Computed values

Q: What does HSEsol give for α-GaN?
A: The calculated band gap is 2.92 eV.
Experimentally, it has a band gap of 3.39 eV (300 K).

Q: What does LDA give for SnSb7 [R3m, no. 160] ([11-20] axis strained uniaxially by +0.5%)?
A: The calculated band gap is 0.00 eV.

Task: estimate the PBE+D3 result for ordered GaP0.4As0.6 [R3m, no. 160].
Answer: calculated band gap 0.74 eV
Experiment gives GaP0.4As0.6 (alloy, F-43m) a band gap of 1.91 eV (300 K).

Q: What does r2SCAN give for a sheet of InI (+1.6% biaxial strain in its plane)?
A: The calculated band gap is 2.35 eV.

Task: estimate the PBE result for Ba2SnTiO6 [P4/mmm] (-3% biaxial strain in the (001) plane, other dimensions held).
Answer: calculated band gap 1.90 eV

Task: estimate the HSE03 result for Ti2Si3C5 [P3m1, no. 156] ([1-100] axis strained uniaxially by +0.8%).
Answer: calculated band gap 1.52 eV

Q: What does BLYP give for BaSr2Ti3O9 [Cmmm, no. 65] (biaxially strained by +2% in the (001) plane)?
A: The calculated band gap is 1.74 eV.

Q: What does HSE06 give for Pb3Si3N8 [R3, no. 146]?
A: The calculated band gap is 1.36 eV.

Q: What does RPBE give for HfWO5 [Pmn21, no. 31] ([100] axis strained uniaxially by -1.5%)?
A: The calculated band gap is 1.06 eV.

Q: What does RPBE give for Mg4Hf2SiGeN8 [P1, no. 1]?
A: The calculated band gap is 2.82 eV.

Task: estimate the HSE06@PBE result for orthorhombic tridymite (SiO2) [C2221, no. 20] (biaxially strained by +1.5% in the (001) plane).
Answer: calculated band gap 7.36 eV
Experimentally, unstrained SiO2 (phase not stated) has a band gap of 8.8 eV.

Task: estimate the r2SCAN result for Mn2RuPtAs2 [Pmn21, no. 31] (keeping the Mn2RuPtP2 lattice).
Answer: calculated band gap 0.00 eV

Task: estimate the r2SCAN result for Pb2HfTiO6 [R3m, no. 160].
Answer: calculated band gap 2.95 eV

Q: What does PBE give for Pb2ZrTiO6 [P4mm, no. 99]?
A: The calculated band gap is 2.43 eV.

Q: What does r2SCAN give for ordered In0.5Ga0.5Se [I222, no. 23] (biaxially strained by +2.4% in the (001) plane)?
A: The calculated band gap is 0.36 eV.

Q: What does HSE06@PBE give for I2O5 [P21/c] (-3% biaxial strain in the (010) plane)?
A: The calculated band gap is 3.98 eV.

Q: What does LDA give for LaIr2 [Fd-3m, no. 227] ([110] axis strained uniaxially by +1.2%)?
A: The calculated band gap is 0.00 eV.
As measured, unstrained LaIr2 (Fd-3m) has a band gap of 0 eV (a metal, no gap).

Task: estimate the AM05 result for fluorite TiO2.
Answer: calculated band gap 1.08 eV
In experiments on TiO2 (anatase, I41/amd), the band gap is 3.15 eV.

Q: What does HSEsol give for 2H-SiC [P63mc]?
A: The calculated band gap is 3.12 eV.
When SiC (P63mc) is measured, the band gap is 3.2 eV (2H).

Q: What does r²SCAN+rVV10 give for ordered W0.25Mo0.75Se2 [P-6m2, no. 187]?
A: The calculated band gap is 0.98 eV.

Q: What does SCAN give for Li2GaAlO4 [P-3m1]?
A: The calculated band gap is 3.69 eV.

Q: What does PBEsol give for hexagonal close-packed Ru (under 12 GPa pressure)?
A: The calculated band gap is 0.00 eV.
When Ru (P63/mmc) at ambient pressure is measured, the band gap is 0 eV (a metal, no gap).

Task: estimate the LDA result for Sr2ZrSnO6 [C2/m, no. 12] (keeping the Sr2RuSnO6 lattice).
Answer: calculated band gap 4.28 eV

Task: estimate the HSE06@PBE result for CsRbFCl [P4mm, no. 99] ([110] axis strained uniaxially by +1.5%).
Answer: calculated band gap 6.20 eV

Task: estimate the HSE06@PBE result for ordered Si0.5Ge0.5 [Pmma, no. 51] (biaxially strained by +1% in the (001) plane) (remark: doubtful: the k-mesh, or the interpolation on it, may be too coarse).
Answer: calculated band gap 0.82 eV
When Si0.5Ge0.5 (alloy, amorphous) is measured, the optical gap is 1.43 eV (film, hydrogenated a-Si,Ge:H, about 50 at.% Ge, magnetron sputtered, Tauc plot).

Q: What does LDA give for ordered Sc0.5In0.5N [R-3m, no. 166]?
A: The calculated band gap is 1.78 eV.

Task: estimate the PBE0@PBE result for alpha-quartz GeO2 [P3221].
Answer: calculated band gap 6.07 eV
Measurements on it find a band gap of 6.6 eV (hexagonal, quartz type).

Task: estimate the HSE06@PBE result for Li4NCl [R-3m, no. 166] (biaxially strained by -2% in the (0001) plane).
Answer: calculated band gap 2.79 eV

Task: estimate the PBEsol result for CdSnP2 [P-4m2, no. 115] (under 2 GPa pressure) (remark: doubtful: so small a gap may close between the k-points).
Answer: calculated band gap 0.07 eV
Experiment gives CdSnP2 (chalcopyrite, I-42d) at ambient pressure a band gap of 1.15 eV.

Task: estimate the rev-vdW-DF2 result for AlTaO4 [P-4m2, no. 115].
Answer: calculated band gap 3.00 eV

Task: estimate the HSE06@PBE result for Si2N2O [Cmc21] (-4.5% biaxial strain in the (001) plane).
Answer: calculated band gap 7.02 eV

Task: estimate the r²SCAN+D3(BJ) result for TaTi2SnSe8 [P2/m, no. 10] (under 4 GPa pressure).
Answer: calculated band gap 0.00 eV